First-principles data

crystal	symmetry	system	experimental value	theory	remark	result
Al₆NP₃As₂	No. 6	-	-	DFT (PBEsol)	-	formation energy per atom -0.54 eV per atom
Ti2Pt6B	Fm-3m	-	-	AM05	-	magnetic moment 0.00 μB per atom
LiAlSe2	I-42d	-1.6% uniaxial strain along [100]	-	TASK	-	orientationally averaged effective hole mass (harmonic average) 0.701 m₀
delafossite ScCuO2	R-3m	+3% biaxial strain in the (0001) plane	unstrained ScCuO2 (R-3m): volume 12.75 Å³/atom (diffraction)	PBEsol+U	-	average volume per atom 13.1 Å³/atom
NbMoSn₂S₈	No. 12	-	-	DFT (r2SCAN)	-	ρ_calc 4.148 g/cm³; mean nearest-neighbor separation 2.458 angstrom; a 12.60 angstrom; unit cell dimension b 7.494 angstrom; c 6.889 angstrom; conventional unit-cell parameter β 122.8 °
Mg4Zr4CuPd7	Cm	-	-	hybrid DFT (HSE06)	-	density of states within about 0.4 eV of the Fermi energy 0.535 states/eV per atom
MnAl	No. 221	-1.5% [111] uniaxial strain	-	DFT (PBEsol)	-	magnetic moment 0.93 μB per atom
Na₃TaF₈	No. 15	pressure: 6 GPa	Na3TaF8 (C2/c) at ambient pressure: volume 12.42 Å³/atom (diffraction)	DFT (LDA)	-	average volume per atom 10.6 Å³/atom
CaAu₂GeS₂Se₂	No. 5	-	-	DFT (LDA)	-	conduction-band effective mass 0.30 m₀
AlB2-type TaB₂	No. 191	-	-	WC	-	density of states within about 0.2 eV of the Fermi energy 0.325 states/eV per atom; avg. Fermi velocity v_F 8.912 10⁵ m/s
NbCo₄Al₅	No. 123	-	-	PET-OMat-S (machine-learned potential)	-	wavenumber of the lowest-lying optical phonon at the Brillouin zone centre (negative if imaginary) 95.81 cm^-1
MgGaF5	P-1	-	-	DFT (LDA)	doubtful: it includes the strain energy of another functional's geometry	formation energy per atom -3.03 eV per atom
beta-WB	-	biaxially strained by +2.4% in the (001) plane	-	hybrid DFT (HSE06)	-	density of states within about 0.2 eV of the Fermi energy 0.355 states/eV per atom; avg. Fermi velocity v_F 7.564 10⁵ m/s; strain energy 24.45 meV atom⁻¹; average in-plane normal stress (+ tensile, − compressive) 14.96 GPa
SrAgO₂	No. 123	-	-	DFT (r2SCAN)	-	K_0 106 GPa
SnPt₃Se₈	No. 12	-	-	r2SCAN+D3(BJ)	-	formation energy per atom -0.46 eV per atom
NpO₂F₂	No. 166	-	-	rVV10	-	magnetic moment 0.20 μB per atom
C₆H₈N₂O₂	No. 14	under biaxial strain of +2.4% in the (001) plane, other dimensions fixed	-	r2SCAN+D4	-	orientationally averaged effective hole mass (harmonic average) 3.177 m₀
Ga₆As₃P₂Sb	No. 8	+3% [001] uniaxial strain	-	PET-MAD-S 1.6 (machine-learned potential)	-	strain energy 7.455 meV atom⁻¹; uniaxial normal stress (compression negative) 3.430 GPa
Mn₂CuGa	No. 123	-	-	PBEsol+SOC	-	density of states within about 0.2 eV of the Fermi energy 0.848 states/eV per atom; largest single-site spin moment (m_max) 2.718 μ_B; largest single-atom μ_orb (magnitude) 0.012 μ_B
Ta2Co3Cu	R-3m	-	-	hybrid DFT (HSE06)	-	density of states within about 0.2 eV of the Fermi energy 0.333 states/eV per atom; Voigt–Reuss–Hill shear modulus 125.0 GPa; Hill Young's modulus E_H 320.7 GPa; c11 416.5 GPa; c12 142.5 GPa; c13 159.2 GPa
Mg2CdSe2Te	Cmc21	-	-	hybrid DFT (HSE06)	-	calculated minimum direct band gap 2.769 eV; orientationally averaged effective hole mass (harmonic average) 0.513 m₀
Mg₄CdHgS₆	No. 1	using the Mg₄CdHgSe₆ cell parameters	-	B3LYP	-	calculated VBM–CBM gap 2.79 eV
Ca₃MgZn₃	No. 44	-	-	PET-OMAD-S (machine-learned potential)	-	K_0 32 GPa
Mn₅Co₆Cd	No. 65	-	-	DFT (PBEsol)	-	formation energy per atom 0.10 eV per atom